ScMn$_{8}$Al$_{4}$ [No. 5] / DFT (PBE) / mean atomic volume: 13.3 A^3/atom
ordered Mg$_{0.5}$Zn$_{0.5}$O [No. 166] / DFT (r2SCAN) / mean atomic volume: 9.5 A^3/atom
Mg5SeTe4 [R3m] / MACE-MPA-0 (machine-learned potential) / mean atomic volume: 32.7 A^3/atom
SiPbN$_{2}$F$_{2}$ [No. 65], P = 2.5 GPa / AM05 / mean atomic volume: 11.9 A^3/atom
marcasite ferrous disulfide / MACE-MPA-0 (machine-learned potential) / mean atomic volume: 13.3 A^3/atom; vs experiment: volume = 13.61 Å³/atom (diffraction)
ScSr$_{2}$NbO$_{6}$ [No. 123] / DFT (r2SCAN) / mean atomic volume: 13.3 A^3/atom
YBa$_{2}$Cu$_{3}$O$_{7}$ [No. 47], +1% uniaxial deformation along [100] / MACE-MPA-0 (machine-learned potential) / mean atomic volume: 13.8 A^3/atom; vs experiment: unstrained YBa2Cu3O7 (Pmmm): volume = 13.28 Å³/atom (diffraction)
TiNiZn$_{2}$ [No. 225] / DFT (r2SCAN) / mean atomic volume: 13.2 A^3/atom
LiPC$_{2}$O$_{6}$ [No. 155] / DFT (PBE) / mean atomic volume: 10.3 A^3/atom
Ti$_{3}$Co$_{3}$Ge$_{2}$Si [No. 189] / DFT (PBEsol) / mean atomic volume: 13.0 A^3/atom
Pb$_{6}$S$_{3}$SeTe$_{2}$ [No. 12], -1% (100) biaxial strain / DFT-LDA / mean atomic volume: 27.0 A^3/atom
CdZnHg2Te4 [P-42m] / DFT-LDA / mean atomic volume: 31.8 A^3/atom
PtAg$_{3}$Sn$_{4}$ [No. 10] / DFT (PBEsol) / mean atomic volume: 21.7 A^3/atom
WZr$_{2}$TaSi$_{4}$ [No. 47] / DFT (PBE) / mean atomic volume: 16.6 A^3/atom
Ba$_{2}$SrTi$_{3}$O$_{9}$ [No. 65], -1% (001) biaxial strain / SevenNet-l3i5 (machine-learned potential) / mean atomic volume: 12.7 A^3/atom
In$_{3}$PAs$_{2}$ [No. 119] / SevenNet-l3i5 (machine-learned potential) / mean atomic volume: 28.6 A^3/atom
ordered Mg$_{0.125}$Zn$_{0.875}$Te [No. 6] / DFT (PBEsol) / mean atomic volume: 28.6 A^3/atom
MnCoAl$_{2}$ [No. 123], +2.4% (110) biaxial strain / DFT (PBEsol) / mean atomic volume: 12.1 A^3/atom
ordered Sn$_{0.75}$Ge$_{0.25}$O [No. 12], P = 4.5 GPa / rev-vdW-DF2 / mean atomic volume: 15.5 A^3/atom
ZrSi3C3Sn [P3m1] / DFT (PBEsol) / mean atomic volume: 14.4 A^3/atom
ordered Si$_{0.5}$Ge$_{0.5}$ [No. 8], +3% uniaxial deformation along [100] / DFT (PBEsol) / mean atomic volume: 22.2 A^3/atom
Pb$_{5}$CdTe$_{6}$ [No. 12], +1% uniaxial deformation along [100] / DFT (PBEsol) / mean atomic volume: 32.4 A^3/atom
ordered WSe$_{1.75}$Te$_{0.25}$ [No. 8] / GFN1-xTB (tight binding) / mean atomic volume: 18.9 A^3/atom
W$_{2}$MoV$_{3}$Si$_{3}$ [No. 107] / DFT (r2SCAN) / mean atomic volume: 13.9 A^3/atom